Formula & Symmetry & Case & Functional & Remark & Result & expt. \\
\hline
AuPd2V & P4/mmm & - & SevenNet-0 (machine-learned potential) & without LO-TO splitting & maximum zone-center phonon frequency (no LO-TO splitting) 229 cm^-1 & - \\
AlTl2Mn5 & I4/mmm & - & MACE-MPA-0 (machine-learned potential) & not the ground state; doubtful: it relaxed to a cell whose proportions differ from the given one's by over 8% & elastic stiffness coefficient c44 46.56 GPa; polycrystalline Poisson's ratio ν (Hill average) 0.319; polycrystalline longitudinal sound velocity 3.685 km s⁻¹; transverse sound velocity v_t of the polycrystalline aggregate 1.899 km s⁻¹; elastic Debye temperature θ_D 252.6 K & - \\
MnBAsO & Pmc2_1 & - & TM & - & magnetic moment per atom 0.0 μB/atom & - \\
RbInI4O12 & C2 & - & SOGGA & - & electron effective mass 1.86 m0 & - \\
YbFe2Ge2 & I4/mmm & no spin & DFT-r2SCAN & doubtful & density of states within about 0.4 eV of the Fermi energy 2.975 states/eV per atom; total energy with respect to the ferromagnetically initialised solution 519.4 meV per Fe atom & - \\
HfSe3 & P21/m & -2% biaxial strain in the (001) plane & r2SCAN+D3(BJ) & - & longest Hf bond length in the first coordination shell 2.825 Å; lattice strain perpendicular to the (001) planes 0.947 % & - \\
Heusler GaCo2Fe & - & - & SCAN & doubtful: it includes the strain energy of another functional's geometry & E_f -0.3 eV/atom & formation enthalpy -103.2 kJ/mol (powder, 298 K, high-temperature direct synthesis calorimetry) \\
LiGe2P3 & Cc & - & PET-MAD-S 1.6 (machine-learned potential) & - & volume 20 Å^3/atom & - \\
RuMoNb2 & P4/mmm & at the lattice parameters of Nb2MoCo & TPSS & doubtful & mean Fermi velocity ⟨v_F⟩ 3.694 10⁵ m/s & - \\
Ti5Co4Ag & P4/mmm & - & PET-OMat-S (machine-learned potential) & - & volume 14 Å^3/atom & - \\
In2Te5 & Cmc21 & - & rev-vdW-DF2 & - & E_f -0.2 eV/atom & In2Te5 (phase not stated): formation enthalpy -175.3 kJ/mol (298.15 K) \\
Ni4Zr3Si3Ge & Imm2 & under biaxial strain of -1% in the (001) plane & MACE-MPA-0 (machine-learned potential) & - & E_strained − E_unstrained 2.893 meV per atom; mean in-plane stress (negative in compression) -3.217 GPa & - \\
Cu3NiPd & C2/c & - & r2SCAN+rVV10 & - & volume 12 Å^3/atom & - \\
Sr2SnH8 & C2/m & - & MS2 & - & calculated direct gap E_g,dir 3.050 eV & - \\
CoTa2Ge2 & C2/m & - & MACE-MPA-0 (machine-learned potential) & without LO-TO splitting & maximum zone-center phonon frequency (no LO-TO splitting) 329 cm^-1 & - \\
PbCdSnS3 & P3m1 & - & DFT-r2SCAN & - & volume 24 Å^3/atom & - \\